{"compound": "cubic ordered Mg0.75Zn0.25S", "space_group": "No. 215", "method": "HSE06", "calculated band-gap energy [eV]": 4.1}
{"compound": "hexagonal Rh2In5", "space_group": "No. 194", "system": "(10-10) surface", "method": "r2SCAN+rVV10", "surface energy σ [J m⁻²]": 1.0}
{"compound": "B2 FeCo", "method": "revTPSS", "net spin moment [μ_B/atom]": 2.3, "experiment": "net moment = 2.42 μB/atom (at room temperature, by vibrating sample magnetometry, on an annealed powder)"}
{"compound": "chalcopyrite ZnGeP2", "method": "r²SCAN", "fraction of the positive contribution to thermal expansion canceled by modes with negative Grüneisen parameters at 300 K (r2SCAN) [%]": 1, "orientationally averaged coefficient of linear thermal expansion αL at 300 K from fully quasiharmonic r²SCAN calculations [ppm/°C]": 6.5, "largest principal thermal expansion coefficient at 300 K calculated with r2SCAN [ppm/°C]": 7.1, "r²SCAN coefficient of thermal expansion along the direction of lowest expansion at 300 K [ppm/°C]": 4.9, "thermal expansion coefficient along the axis of lowest expansion at 300 K calculated with r2SCAN [ppm/°C]": 4.9, "experiment": "linear thermal expansion coefficient = 7.8 10⁻⁶/K (tetragonal, single crystal, along a)"}
{"compound": "Zn2GeSe4", "space_group": "I-4", "method": "r2SCAN+rVV10", "volume per atom [Å^3/atom]": 23}
{"compound": "monoclinic ordered Mg0.4Zn0.6Se0.2S0.8", "space_group": "No. 8", "system": "(510) surface", "method": "r2SCAN+rVV10", "surface energy σ [J m⁻²]": 0.7}
{"compound": "cubic CdSc2O4", "space_group": "No. 227", "method": "a model fitted to full electron-phonon transport (PBEsol, on bands fitted to HSE06's)", "highest direction-averaged electron power factor (PF), modelled by a fit to full matrix elements [μW/(cm K²)]": 5.0}
{"compound": "trigonal LaSnBO5", "space_group": "No. 144", "system": "(11-20) surface", "method": "r²SCAN", "surface energy σ [J m⁻²]": 0.9}
{"compound": "rhombohedral LiRhS2", "space_group": "No. 166", "method": "r²SCAN", "ρ [g cm⁻³]": 4.55, "energy relative to competing phases [meV/atom]": 47, "crystal binding energy relative to isolated atoms [eV atom⁻¹]": 4.16}
{"compound": "monoclinic Nb15MoO40F", "space_group": "No. 5", "method": "HSE06", "calculated band-gap energy [eV]": 3.3}
{"compound": "cubic SnP", "method": "the Boltzmann equation for a metal (r2SCAN, scaled by Ziman's formula, with PBEsol's spin-orbit correction)", "ρph(77 K) from Ziman's formula (r2SCAN, with any SOC correction) [μΩ-cm]": 1.16}
{"compound": "orthorhombic ordered SiSe0.75S0.25", "space_group": "No. 31", "method": "HSE06", "calculated minimum vertical gap between the valence and conduction bands [eV]": 0.53}
{"compound": "orthorhombic BaAu2SiSe4", "space_group": "No. 23", "method": "HSE06", "calculated minimum vertical gap between the valence and conduction bands [eV]": 1.93, "calculated Eg^SOC [eV]": 1.60, "ρ [g cm⁻³]": 6.45, "energy relative to competing phases [meV/atom]": -8}
{"compound": "orthorhombic CaO3", "space_group": "No. 41", "system": "(010) surface", "method": "r²SCAN", "surface energy σ [J m⁻²]": 0.7}
{"compound": "rhombohedral Hf3Fe8Zn", "space_group": "No. 160", "method": "r²SCAN", "maximum local magnetic moment [μB]": 2.44, "magnetic polarization J [T]": 1.07, "unsigned degree of spin polarisation at EF [%]": 38, "energetic preference for ferromagnetism over the lowest-lying alternative ordering [meV per magnetic atom]": 25}
{"compound": "tetragonal Ga4GeSb2Se", "space_group": "No. 121", "method": "derived from AMSET without the carriers' screening of phonons (r2SCAN's bands fitted to HSE06's, with spin-orbit coupling), and from the phonons' Boltzmann equation (r2SCAN+rVV10)", "figure of merit zT at 600 K and optimal hole doping, with κl scaled from its 300 K value": 0.343}